| compound | space group | system | theory | remark | E_vac − EF [eV] | experiment |
|---|---|---|---|---|---|---|
| Cd1 Se1 Si1 Te2 | R3m, #160 | two-dimensional crystal, layer number N = 1 | DFT (LDA) | doubtful | 4.8 | - |
| Al1 C1 Nb1 Ti1(10-10) surface | P-3m1, #164 | slab thickness = 5.3 Å | DFT-PBE | - | 4.3 | - |
| rutile VO2 | P42/mnm | (001) surface, 4.2 Å film | revPBE | - | 4.4 | VO2 (P21/c): work function = 4.81 eV |
| Cd1 Pt1 Y1 | - | (110) thin film, thickness: approx. 8 Å | DFT (LDA) | - | 4.1 | - |
| Sc1 Si4 Zr3(1 0 0) surface | Imm2, #44 | slab thickness = 3.8 Å | DFT (LDA) | - | 3.7 | - |
| Al2Cu | Pmmm | (110) surface, 8.7 Å film | PBE+D3(BJ) | - | 4.2 | - |
| Li2 Zn1(11-20) surface | R3m, #160 | slab thickness = 5.7 Å | DFT-PBE | - | 2.9 | - |
| rock-salt TaC | Fm-3m | (110) surface, 9.4 Å film | RPBE | - | 3.8 | TaC (Fm-3m): work function = 3.8 eV |
| PtAuSn8 | - | (010) film, about 12 Å thick (on the ordered crystal's own axes), with Ge for the outermost Sn | hybrid DFT (HSE06) | doubtful: this k-mesh is coarse for a metal | 4.2 | - |
| Co1 Ga3(1 0 0) surface | P42/mnm, #136 | slab thickness = 15.7 Å | DFT-PBE | - | 4.5 | - |
| Al3 Cu2 | - | (0001) thin film, roughly 10 Å in thickness, outermost Al sites occupied by Ir | DFT-PBEsol | - | 4.8 | - |
| MnCo2Si | - | (110) film, about 8 Å thick, with Ni for the outermost Co | DFT (r2SCAN) | - | 4.8 | - |
| Ca1 Ga1(1 0 0) surface | Cmcm, #63 | slab thickness = 7.9 Å | DFT-PBE | - | 3.0 | - |
| 2H-TaS2 | - | two-dimensional crystal, 3-layer | AM05 | - | 5.9 | TaS2 (P63/mmc): work function = 5.6 eV |
| nickeline (NiAs) | P63/mmc | (11-20) surface, 5.5 Å film | DFT (LDA) | - | 5.0 | - |
| Mg2 Zn1(10-10) surface | P-62m, #189 | slab thickness = 9.3 Å | DFT-PBE | - | 3.6 | - |
| Hg1 In1(11-20) surface | R-3m, #166 | slab thickness = 9.3 Å | PBE+D3 | - | 3.9 | - |
| Co1 Sc1 Si1(0 1 0) surface | Pnma, #62 | slab thickness = 8.0 Å | DFT-PBE | - | 4.1 | - |
| ZnSnN2 | P-6m2 | (11-20) surface, 7.3 Å film | PBE+D3 | - | 4.4 | ZnSnN2 (Pna21): work function = 4.04 eV (film, (001) face, UPS) |
| Bi1 Sb1 Se1 Te2 | - | Sn_Sb defect in a sheet, substituted fraction x = 1/4 | DFT-PBE | doubtful | 4.8 | - |
| C1 N1 Ti2(0 1 0) surface | C2/m, #12 | slab thickness = 7.5 Å | DFT-PBEsol | - | 3.7 | - |
| Ru | - | (0001) thin film, roughly 13 Å in thickness, outermost Ru sites occupied by Pt | DFT (LDA) | - | 5.8 | - |
| Ti6GaAl5 | C2/m | (001) surface, 5.9 Å film | r2SCAN+SOC | - | 4.2 | - |
| Al1 As2 Ga2 N1(1 0 0) surface | Imm2, #44 | slab thickness = 5.6 Å | DFT-PBE | - | 4.6 | - |
| orthorhombic NiGe | Pnma | (010) surface, 6.9 Å film | WC | - | 4.5 | - |
| Rh1 Ti1(11-20) surface | P-6m2, #187 | slab thickness = 10.0 Å | WC | - | 4.0 | - |
| WCrSi4 | C2/m | (100) surface, 15.3 Å film | DFT-PBE | doubtful | 4.4 | - |
| B2 WMo | Pm-3m | (110) surface, 13.3 Å film | DFT (LDA) | - | 5.1 | - |
| Hf2 N2 Se1(10-11) surface | P-3m1, #164 | slab thickness = 11.2 Å | vdW-DF | - | 3.1 | - |
| CaCO | - | (100) film, about 9 Å thick, with Si for the outermost C | DFT (LDA) | - | 4.0 | - |
| Re1 Ru1(10-10) surface | R-3m, #166 | slab thickness = 6.3 Å | RPBE | - | 4.4 | - |
| Mn1 Pt1 Sb1 | - | (110) thin film, roughly 11 Å in thickness, outermost Mn sites occupied by Re | DFT-PBEsol | - | 4.8 | - |